Within VASP (PBEsol with hybrid band edges), WSe2 grown in a hydrogen ambient (10^−1.5 bar, 1000 °C, anion share 0.5) with Ta at a doping level of 10^20.5 cm⁻³ and given a post-growth anneal at 800 °C is found to have a log₁₀(p/cm⁻³) of 20.50, an acceptor level EA of 0.158 eV, a log₁₀ solid solubility (cm⁻³) of 20.78 and a supersaturation of the dopant of -0.159 eV.

Within our DFT code (PBEsol), HfO2: polar orthorhombic HfO2 with 1 La, 1 O, 1 Y and 2 H added, and 2 Hf removed, in charge state −2, structure 22f29d is found to have an E − E_initial of -0.51 eV.

dirubidium oxide (P-3m1) was studied in HSE06+D3, where its magnetic moment per atom equals 0.00 μ_B/atom.

Bi2Si3O9 (P6_3/m) was studied in G0W0 with spin-orbit coupling, where its calculated Eg equals 5.83 eV.

Ga3InAs3P (ε = +2%) was studied in GGA-PBEsol, where its formation energy relative to the binaries equals 28.9 meV per atom.

Pd3Pt/Rh(111) (ε = −1.7%, T = 50 °C) was studied in RPBE energies in a Boltzmann average over cells with 0 to 3 CO, where its CO* coverage equals 0.25 ML.

Within PBE0, γ-CuI (F-43m) is found to have a formation energy of -0.39 eV per atom. Experimentally, it has a formation enthalpy of -67.8 kJ/mol (marshite, 298 K).

the (010) ThRuSi2 surface (Cmcm) was studied in RPBE (remark: on (010), nearest to Si), where its RPBE energy barrier for dissociative chemisorption of H2(g) equals 0.58 eV, its DFT-RPBE transition state energy for dissociative chemisorption of H2 equals 0.58 eV and its DFT-RPBE energy of side-by-side H2 dissociation products equals -0.09 eV.

Within r2SCAN+rVV10, rock-salt TaC (Fm-3m) is found to have an average volume per atom of 11.1 Å^3/atom. As measured, it has a volume of 11.04 Å³/atom (diffraction).

Within PBEsol interface line-up with HSE06 oxide band edges, the ZrN/1.8 nm HfO2/0.5 nm SiO2 gate stack (cap plane: 1 Y, O-plane vacancies: 3, contact-plane vacancies: 4) is found to have an EWF of 4.45 eV.

Within r2SCAN meta-GGA, TiBH (Cmcm) is found to have a magnetic moment per atom of 0.00 μ_B/atom.

Within RPBE, the (001) Ni2RuZnGa2 surface (Amm2) is found to have a ΔE_H (RPBE) of -0.37 eV, a CH3 adsorption energy (RPBE) of 0.97 eV and a H adsorption energy minus CH3 adsorption energy (RPBE) of -1.34 eV.

ThIr2Si2 (P4/nmm) was studied in r2SCAN meta-GGA, where its mass per unit volume equals 12.89 g cm⁻³, its E_hull (compound itself excluded from the hull) equals -95 meV per atom, its E_coh equals 7.07 eV per atom and its DOS(EF) equals 0.53 per eV per atom.

Within RPBE against the same mixture, CaMg2Al20 (P4/nmm) (compare: mixture) is found to have a ΔE_RPBE vs. competing-phase mixture of 23 meV per atom.

Within PBEsol with the dimer method, Cd knocked out of GaAs at −2.5% strain is found to have a recombination barrier of 0.392 eV.

Y2PBr2 (P-3m1) was studied in vdW-DF3-opt2, where its mass per unit volume equals 4.59 g cm⁻³, its E_hull (compound itself excluded from the hull) equals -74 meV per atom and its DOS(EF) equals 0.26 per eV per atom.

AgCuI2 (I-42d) was studied in r2SCAN+rVV10, where its mass per unit volume equals 5.81 g cm⁻³, its E_hull (compound itself excluded from the hull) equals 26 meV per atom and its E_coh equals 2.76 eV per atom.

Within GGA-PBE, BaCa3Sb2 (P4/nmm) is found to have a mass per unit volume of 3.96 g cm⁻³, an E_hull (compound itself excluded from the hull) of 7 meV per atom, an E_coh of 3.09 eV per atom and a DOS(EF) of 0.14 per eV per atom.

the (001) Cs2Cu4O3 surface (C2/m) was studied in r2SCAN+rVV10, where its surface energy per unit area equals 0.26 J/m2.

Within r2SCAN meta-GGA, HfAgGa (P-6m2) is found to have an average volume per atom of 17.8 Å^3/atom.

H|Ge2Si1|H at −2% strain with 6×10¹² electrons per cm² was studied in our DFT code (LDA, rigid bands), where its bandgap Stark shift equals 72 meV and its SiO₂-equivalent thickness of the total gate capacitance equals 1.75 nm.

Within r2SCAN meta-GGA, the (001) TmNi2P2 surface (Pnma) (remark: on (001), nearest to Ni and Tm) is found to have an E_ads(dissociated CH4, adjacent fragments, r2SCAN) of 0.54 eV.

Within optB86b-vdW, BiTaBr6 (P-6m2) is found to have a mass per unit volume of 4.03 g cm⁻³, an E_hull (compound itself excluded from the hull) of 287 meV per atom and a DOS(EF) of 0.32 per eV per atom.

LaPdPtP2 (I-4m2) was studied in r2SCAN meta-GGA, where its mass per unit volume equals 9.40 g cm⁻³, its E_coh equals 5.14 eV per atom and its DOS(EF) equals 0.307 per eV per atom.